Simulation summary

Slack's formula on r²SCAN+rVV10's elastic constants gives AlMnSb2O6 [P1, #1] a lattice thermal conductivity at 300 K from the Slack model of 2.5 W/m·K.
Slack's formula on PBEsol's elastic constants gives Au3Rb5S4 [C2, #5] a lattice thermal conductivity at 300 K from the Slack model of 0.2 W/m·K.
Slack's formula on r²SCAN's elastic constants predicts that NiRb2P2 [Cmcm, #63] has a lattice thermal conductivity at 300 K from the Slack model of 1.6 W/m·K.
Slack's formula on r²SCAN+rVV10's elastic constants gives Cu2NaRbO4 [P21/m, #11] a lattice thermal conductivity at 300 K from the Slack model of 0.6 W/m·K.
Slack's formula on r²SCAN+rVV10's elastic constants predicts that thallium(I) oxide [R-3m, #166] has a lattice thermal conductivity at 300 K from the Slack model of 1.0 W/m·K.
Slack's formula on r²SCAN+rVV10's elastic constants gives Na2RaSb2 [I4/mmm] a lattice thermal conductivity at 300 K from the Slack model of 5.4 W/m·K.
In the lab, YPO4 (I41/amd) shows a thermal conductivity of 12.02 W/(m K) (polycrystal, 98% dense, 293 K, from thermal diffusivity and specific heat). Slack's formula on r²SCAN's elastic constants predicts that tetragonal yttrium phosphate has a lattice thermal conductivity at 300 K from the Slack model of 7.0 W/m·K.
Slack's formula on r²SCAN's elastic constants predicts that TaBaO2F3 [P4/nmm, #129] has a lattice thermal conductivity at 300 K from the Slack model of 8.3 W/m·K.
Slack's formula on r²SCAN+rVV10's elastic constants predicts that SnBaTl4Te4 [R-3m, #166] has a lattice thermal conductivity at 300 K from the Slack model of 0.8 W/m·K.
Slack's formula on r²SCAN+U's elastic constants predicts that Ruddlesden-Popper Sr3Fe2O6 [I4/mmm] has a lattice thermal conductivity at 300 K from the Slack model of 7.8 W/m·K.
Slack's formula on r²SCAN's elastic constants predicts that NaAlC2O6 [R-3, #148] has a lattice thermal conductivity at 300 K from the Slack model of 9.0 W/m·K.
Slack's formula on r²SCAN+rVV10's elastic constants gives alpha-PbSnF4 [P4/nmm] a lattice thermal conductivity at 300 K from the Slack model of 0.3 W/m·K.
Slack's formula on r²SCAN's elastic constants gives MnCa3Li5N6 [P31m, #157] a lattice thermal conductivity at 300 K from the Slack model of 10.5 W/m·K.
Slack's formula on r²SCAN's elastic constants gives cobalt phosphosulfide [Pca21, #29] a lattice thermal conductivity at 300 K from the Slack model of 56.4 W/m·K.
Slack's formula on r²SCAN's elastic constants gives LaGdO3 [P3m1] a lattice thermal conductivity at 300 K from the Slack model of 3.3 W/m·K.
Slack's formula on PBEsol's elastic constants predicts that TaLu2RbO6 [P21, #4] has a lattice thermal conductivity at 300 K from the Slack model of 6.0 W/m·K.
Slack's formula on PBEsol's elastic constants predicts that Li7PH4 [I4/mmm, #139] has a lattice thermal conductivity at 300 K from the Slack model of 19.4 W/m·K.
Slack's formula on r²SCAN's elastic constants gives CuNaSe [P4/nmm, #129] a lattice thermal conductivity at 300 K from the Slack model of 3.2 W/m·K.
Slack's formula on r²SCAN+rVV10's elastic constants predicts that KBeGaAs2 [I-4m2] has a lattice thermal conductivity at 300 K from the Slack model of 3.3 W/m·K.
Slack's formula on r²SCAN+rVV10's elastic constants predicts that AgLiB2O4 [P1, #1] has a lattice thermal conductivity at 300 K from the Slack model of 1.0 W/m·K.
Slack's formula on r²SCAN's elastic constants gives AlLiRb2F6 [Fm-3m, #225] a lattice thermal conductivity at 300 K from the Slack model of 0.8 W/m·K.
Slack's formula on PBEsol's elastic constants predicts that VZnAgO4 [Pc, #7] has a lattice thermal conductivity at 300 K from the Slack model of 0.4 W/m·K.
Slack's formula on r²SCAN's elastic constants gives ThBaS6 [Pm-3, #200] a lattice thermal conductivity at 300 K from the Slack model of 11.4 W/m·K.
Slack's formula on r²SCAN's elastic constants gives sulfur trioxide [Cc, #9] a lattice thermal conductivity at 300 K from the Slack model of 0.6 W/m·K.